Formula	Space group	System	Functional	Remark	Result	experimental value
La2I3Br3	P3	-	HSE06 hybrid DFT	-	computed width of the largest electronic gap close to EF 3.664 eV; computed energy gap between occupied and unoccupied states 3.664 eV	-
2H delafossite silver cobaltite	-	-	HSE06 hybrid DFT	-	computed width of the largest electronic gap close to EF 2.724 eV; computed energy gap between occupied and unoccupied states 2.724 eV	-
ordered ZnS0.5Se0.5	P3m1, #156	neutral oxygen interstitial (O_i), 36-atom supercell	GGA-PBEsol	-	computed width of the largest electronic gap close to EF 1.365 eV; computed energy gap between occupied and unoccupied states 1.365 eV	-
GeIn3SbSe7	P3m1, #156	neutral selenium vacancy (V_Se) (site 4 of 7), 36-atom supercell	HSE06 hybrid DFT	-	computed width of the largest electronic gap close to EF 0.342 eV	-
dipotassium nickel tetrafluoride (K2NiF4)	Fmmm, #69	-	PBEsol+U	doubtful	computed width of the largest electronic gap close to EF 5.474 eV	-
MgMnF4	Cmmm, #65	-	GGA-PBE	-	computed width of the largest electronic gap close to EF 2.422 eV; computed energy gap between occupied and unoccupied states 2.422 eV	-
magnesium germanium nitride (MgGeN2)	R-3m, #166	-	HSEsol	-	computed width of the largest electronic gap close to EF 3.698 eV; computed energy gap between occupied and unoccupied states 3.698 eV	MgGeN2 (Pna21): band gap 4.28 eV (film, optical transmittance)
ScCu2GaO4	P-3m1, #164	-	r2SCAN meta-GGA	-	computed width of the largest electronic gap close to EF 1.393 eV; computed energy gap between occupied and unoccupied states 1.393 eV	-
Ga2AlP3	P3m1, #156	-	GGA-PBEsol	-	computed width of the largest electronic gap close to EF 1.447 eV; computed energy gap between occupied and unoccupied states 1.447 eV	-
ordered Ge0.25Si0.75	Cm, #8	-	r2SCAN meta-GGA	-	computed width of the largest electronic gap close to EF 0.530 eV; computed energy gap between occupied and unoccupied states 0.530 eV	-
lutetium orthoaluminate (LuAlO3)	R32, #155	phosphorus on the oxygen site (P_O) (next to 2 Al and 2 Lu), 4.17% P doping	PBE+D3(BJ)	-	computed width of the largest electronic gap close to EF 1.725 eV; computed energy gap between occupied and unoccupied states 0.624 eV	-
ordered Ge0.5Sn0.5O2	Pmn21, #31	neutral tin on the germanium site (Sn_Ge), 24-atom supercell	HSE06@PBE	-	computed width of the largest electronic gap close to EF 3.177 eV; computed energy gap between occupied and unoccupied states 3.177 eV	-
SnGe2SeTe2	P3m1, #156	-	vdW-DF-C09	-	computed width of the largest electronic gap close to EF 0.342 eV; computed energy gap between occupied and unoccupied states 0.342 eV	-
PbSb2Te4	R-3m	P substituting for Te (3-fold site), 1 in 16	r2SCAN+rVV10	-	computed width of the largest electronic gap close to EF 0.522 eV; computed energy gap between occupied and unoccupied states 0.000 eV	-
InAl2P3	Imm2, #44	neutral phosphorus vacancy (V_P) (next to 3 Al and 1 In), 30-atom supercell	r2SCAN0	-	computed width of the largest electronic gap close to EF 1.326 eV; computed energy gap between occupied and unoccupied states 0.000 eV	-
ordered Sc0.25In0.25Al0.5N	R3m, #160	neutral indium on the scandium site (In_Sc), 32-atom supercell	HSE06 hybrid DFT	-	computed width of the largest electronic gap close to EF 2.995 eV; computed energy gap between occupied and unoccupied states 2.995 eV	-